DFT results

- FeCoYGe2 in I-4m2: PET-OMat-S (machine-learned potential) mean atomic volume 16 Å3/atom
- ScRbS2 in R3m: revTPSS (remark: doubtful) hole effective mass mh* harmonically averaged over directions 0.561 m_0
- Al4N2PAs in Amm2: DFT-PBEsol mean atomic volume 15 Å3/atom
- AgRhZr4 in Cmmm: PET-OMAD-S (machine-learned potential) Debye temperature from elastic constants 288.5 K
- Mo2Ti2GeSi in P4mm: r²SCAN+rVV10 (remark: doubtful: it includes the strain energy of another functional's geometry) formation enthalpy -0.3 eV per atom
- CuAuCs2TeSe in C2/m, superlattice, 2/2 stacking: hybrid DFT (HSE06) volumetric mass density 4.805 g/cm³, average nearest-neighbor distance ⟨dNN⟩ 2.867 Å, unit-cell parameter a 16.27 Å, unit cell dimension b 5.631 Å, length of lattice vector c 11.06 Å, ∠(a, c) of the conventional cell 90.88 degrees
- CdMgC3 in P2/m, superlattice, 1/1 stacking: DFT (r2SCAN) mean atomic volume 12 Å3/atom
- Al2CuRuCo in Pmn21, superlattice, 2/2 stacking: DFT (r2SCAN) density of states within about 0.4 eV of the Fermi energy 0.579 states/eV per atom, spin polarization near the Fermi level -37.78 %, highest spin magnetic moment among all atomic sites 1.396 μB
- BiRh2SbS2 in P21, superlattice, 2/2 stacking: vdW-DF2 electron effective mass m* 0.35 m_0
- AgYMgLi in I-4m2, superlattice, 3/3 stacking: hybrid DFT (HSE06) density of states within about 0.4 eV of the Fermi energy 0.679 states/eV per atom
- WMoVSi3C6 in P3m1, superlattice, 2/2 stacking: OFR2 calculated Eg 0.0 eV
- SnAlAg2Co4 in P4/mmm, superlattice, 1/1 stacking: DFT-PBEsol isotropic shear modulus μ (Hill approximation) 51.04 GPa, isotropic Young's modulus in the Voigt–Reuss–Hill (VRH) scheme 138.4 GPa, elastic constant C11 280.1 GPa, elastic constant C12 39.76 GPa, elastic constant C13 156.2 GPa, elastic constant C33 187.8 GPa
- TaRhCuPt3 in R3m: PET-OMat-S (machine-learned potential) ω_max(Γ) of the simulation cell 361.9 cm⁻¹
- Ca2HfTiSb4 in P21/m, 2 + 2 superlattice: PET-OMat-S (machine-learned potential) incompressibility 54 GPa
- GaAuCuLaGe in P-4m2, superlattice, 2/2 stacking: DFT-PBEsol Debye temperature from elastic constants 250.1 K
- Ni2SrBaS6 in P-6m2, superlattice, 1/1 stacking: DFT (r2SCAN) volumetric mass density 4.225 g/cm³, average nearest-neighbor distance ⟨dNN⟩ 2.473 Å, unit-cell parameter a 6.507 Å, length of lattice vector c 5.730 Å, mean Ba–neighbor distance (12 nearest neighbors) 3.373 Å, mean Sr–neighbor distance (12 nearest neighbors) 3.369 Å
- Co2YGe in Cmcm: PBEsol+DMFT largest long-lived d-shell local moment in the paramagnetic state 0.316 μB, largest instantaneous d-shell moment m_inst 1.457 μB, m*/m_band 1.487
- CrMnWReTa4 in Pmm2, superlattice, 3/3 stacking: DFT-PBEsol density of states within about 0.4 eV of the Fermi energy 0.589 states/eV per atom
- LuYSrH8 in Pmm2, superlattice, 2/2 stacking: PET-OMAD-S (machine-learned potential) mean atomic volume 14 Å3/atom
- NiCoRh6 in P4/mmm, superlattice, 1/1 stacking: PBEsol+SOC density of states within about 0.4 eV of the Fermi energy 1.476 states/eV per atom, highest spin magnetic moment among all atomic sites 1.783 μB, maximum absolute local orbital moment 0.074 μB
- sphalerite ZnSe: Stillinger-Weber (force field) mean atomic volume 23 Å3/atom; vs experimental value: volume = 22.55 Å³/atom (diffraction)
- ZrNbMo2SiGe in Pm, 1 + 1 superlattice: hybrid DFT (HSE06) mean atomic volume 16 Å3/atom
- RhCuZr2 in Cmmm, superlattice, 1/1 stacking: DFT (LDA) calculated Eg 0.0 eV
- TiIrRh in P2/c, 2 + 2 superlattice: DFT (r2SCAN) mean atomic volume 14 Å3/atom